Calculated properties

Q: What does r2SCAN meta-GGA give for Ag3Sb in Pmm2 (+1.6% uniaxial strain along [100], other dimensions held)?
A: The N(E) within ~0.2 eV of E_F is 0.285 states/eV per atom, the average v_F is 8.905 10⁵ m/s, the energy difference ΔE with respect to the unstrained lattice is 1.575 meV per atom and the longitudinal stress in uniaxial tension (+) or compression (−) is 1.543 GPa.

Task: estimate the DFT (PBEsol) result for Ni₃Pt in P6̄m2.
Answer: N(E) within ~0.2 eV of E_F 2.050 states/eV per atom, average v_F 1.952 10⁵ m/s, spin polarization near E_F -81.56 % and maximum local spin moment 0.802 μB

Q: What does LDA+SOC give for bct tin in I4/mmm?
A: The N(E) within ~0.2 eV of E_F is 0.534 states/eV per atom, the average v_F is 14.95 10⁵ m/s, the G_H is 12.51 GPa, the Hill-averaged Young's modulus is 35.02 GPa, the elastic constant C11 is 63.17 GPa and the elastic constant C12 is 51.55 GPa.
Experimentally, Sn (I41/amd) has a shear modulus of 19 GPa (single crystal) and a Young's modulus of 50 GPa.

Task: estimate the DFT (PBE) result for ordered CdS₀.₅Te₀.₅ in P4/mmm.
Answer: N(E) within ~0.2 eV of E_F 0.221 states/eV per atom and average v_F 5.049 10⁵ m/s

Task: estimate the DFT-LDA result for La₂Ni₂In in P4/mbm (+3% shear strain between [110] and [001]).
Answer: N(E) within ~0.2 eV of E_F 0.696 states/eV per atom

Q: What does DFT (PBE) give for Mn₃Ni in Pm3̄m (remark: doubtful)?
A: The N(E) within ~0.2 eV of E_F is 1.333 states/eV per atom and the average v_F is 2.738 10⁵ m/s.

Task: estimate the PBE+D3(BJ) result for LiMg₂Ga in Fm3̄m.
Answer: N(E) within ~0.2 eV of E_F 0.256 states/eV per atom and average v_F 6.607 10⁵ m/s

Q: What does TPSS give for Ta₂Si₃C₃Sn₂ in R3m?
A: The N(E) within ~0.2 eV of E_F is 0.620 states/eV per atom.

Q: What does r2SCAN meta-GGA give for CsCl-type rhodium aluminide (at 2.5 GPa)?
A: The N(E) within ~0.2 eV of E_F is 0.229 states/eV per atom, the average v_F is 6.235 10⁵ m/s, the directionally averaged bare plasma frequency is 4.981 eV and the direction-averaged ρλ is 17.52 10⁻¹⁶ Ω m².

Task: estimate the PBE+D3 result for thallium monoselenide in P6₃/mmc (+1% biaxial strain in the (0001) plane, other dimensions held).
Answer: N(E) within ~0.2 eV of E_F 0.543 states/eV per atom and average v_F 5.400 10⁵ m/s

Q: What does DFT (PBEsol) give for a sheet of Nb2SeTe3 (+1.6% uniaxial strain along a shortest lattice vector)?
A: The N(E) within ~0.2 eV of E_F is 0.895 states/eV per atom, the energy difference ΔE with respect to the unstrained lattice is 0.967 meV per atom and the uniaxial stress as force per unit width (positive for tension) is 0.800 N/m.

Q: What does DFT (PBE) give for Hf₄WC₅ in R3̄m (+2.4% uniaxial strain along [0001], other dimensions held)?
A: The N(E) within ~0.2 eV of E_F is 0.188 states/eV per atom, the energy difference ΔE with respect to the unstrained lattice is 11.00 meV per atom and the longitudinal stress in uniaxial tension (+) or compression (−) is 12.29 GPa.

Task: estimate the DFT (PBE) result for AgV2Sb3 in P-4m2.
Answer: N(E) within ~0.2 eV of E_F 0.536 states/eV per atom, spin polarization near E_F -6.87 % and maximum local spin moment 0.860 μB

Q: What does PBE+D3(BJ) give for WReSe₄ in Cm (-0.8% biaxial strain in the (100) plane)?
A: The N(E) within ~0.2 eV of E_F is 0.370 states/eV per atom, the energy difference ΔE with respect to the unstrained lattice is 1.367 meV per atom and the ⟨σ_∥⟩ (tension positive) is -1.419 GPa.

Q: What does r2SCAN meta-GGA give for Sn₃Ge₂C in P3m1 (-3.6% biaxial strain in the (0001) plane)?
A: The N(E) within ~0.2 eV of E_F is 0.274 states/eV per atom.

Q: What does rSCAN give for AlB2 in P6/mmm (+2.25% biaxial strain in the (10-10) plane) (remark: doubtful)?
A: The N(E) within ~0.2 eV of E_F is 0.122 states/eV per atom.

Task: estimate the PW91 result for SrCaHfNbO₆ in F4̄3m.
Answer: N(E) within ~0.2 eV of E_F 0.218 states/eV per atom

Task: estimate the r2SCAN meta-GGA result for a nanosheet of NbMoS₃Se.
Answer: N(E) within ~0.2 eV of E_F 0.417 states/eV per atom

Q: What does r2SCAN+rVV10 give for Hf2TiSe4Te2 in P3m1 (on the lattice of Hf2ZrSe4Te2)?
A: The N(E) within ~0.2 eV of E_F is 0.274 states/eV per atom.

Q: What does DFT (PBE) give for FeCoCu in P3m1?
A: The N(E) within ~0.2 eV of E_F is 1.051 states/eV per atom, the average v_F is 2.690 10⁵ m/s, the spin polarization near E_F is -38.30 % and the maximum local spin moment is 2.041 μB.

Q: What does r2SCAN meta-GGA give for Pd₂Ni₂GeSi₃ in Pm (+0.75% biaxial strain in the (010) plane)?
A: The N(E) within ~0.2 eV of E_F is 0.263 states/eV per atom, the energy difference ΔE with respect to the unstrained lattice is 1.015 meV per atom and the ⟨σ_∥⟩ (tension positive) is 1.227 GPa.

Task: estimate the DFT (PBEsol) result for MnFePtNi in P4mm (-1.6% biaxial strain in the (110) plane).
Answer: N(E) within ~0.2 eV of E_F 0.804 states/eV per atom, average v_F 3.313 10⁵ m/s, spin polarization near E_F -36.43 %, maximum local spin moment 3.385 μB, energy difference ΔE with respect to the unstrained lattice 5.882 meV per atom and ⟨σ_∥⟩ (tension positive) -4.677 GPa

Task: estimate the DFT (PBEsol) result for EuCa in P4/mmm (remark: not the ground state; doubtful).
Answer: N(E) within ~0.2 eV of E_F 1.663 states/eV per atom and spin polarization near E_F 47.15 %

Q: What does DFT-LDA give for nickel germanide in Pm3̄m?
A: The N(E) within ~0.2 eV of E_F is 0.455 states/eV per atom, the average v_F is 6.899 10⁵ m/s, the G_H is 11.65 GPa, the Hill-averaged Young's modulus is 34.17 GPa, the elastic constant C11 is 189.4 GPa and the elastic constant C12 is 156.4 GPa.

Task: estimate the DFT (PBE) result for ordered Ga₀.₅In₀.₅As in C2/m (on the lattice of GaInSb2).
Answer: N(E) within ~0.2 eV of E_F 0.454 states/eV per atom and average v_F 7.262 10⁵ m/s

Q: What does PBE+D3(BJ) give for chromium mononitride in I4/mmm?
A: The N(E) within ~0.2 eV of E_F is 0.624 states/eV per atom and the average v_F is 3.182 10⁵ m/s.

Task: estimate the DFT (PBEsol) result for GeSb₂Se₄ in R3̄m (+2.25% shear strain between [11-20] and [0001]) (remark: doubtful).
Answer: N(E) within ~0.2 eV of E_F 0.347 states/eV per atom

Q: What does DFT-LDA give for TiNb in Cmmm?
A: The N(E) within ~0.2 eV of E_F is 1.645 states/eV per atom and the average v_F is 3.823 10⁵ m/s.

Task: estimate the LDA (VWN) result for Co₂NiPt in I4/mmm (on the lattice of Co2NiCu).
Answer: N(E) within ~0.2 eV of E_F 1.076 states/eV per atom, average v_F 3.142 10⁵ m/s, spin polarization near E_F -50.66 % and maximum local spin moment 1.592 μB

Q: What does DFT (PBEsol) give for VSiC₂ in P3m1 (+1.6% biaxial strain in the (0001) plane)?
A: The N(E) within ~0.2 eV of E_F is 0.392 states/eV per atom, the energy difference ΔE with respect to the unstrained lattice is 6.429 meV per atom and the ⟨σ_∥⟩ (tension positive) is 6.065 GPa.

Task: estimate the r2SCAN meta-GGA result for cubic SrRuO3 in Pm-3m.
Answer: N(E) within ~0.2 eV of E_F 0.235 states/eV per atom, spin polarization near E_F -59.77 % and maximum local spin moment 1.626 μB
In experiments on SrRuO3 (perovskite, Pnma), the ordered moment is 1.4 μB (for Ru, neutron diffraction).

Task: estimate the DFT (PBEsol) result for zeta′-Au₅Sn.
Answer: N(E) within ~0.2 eV of E_F 0.258 states/eV per atom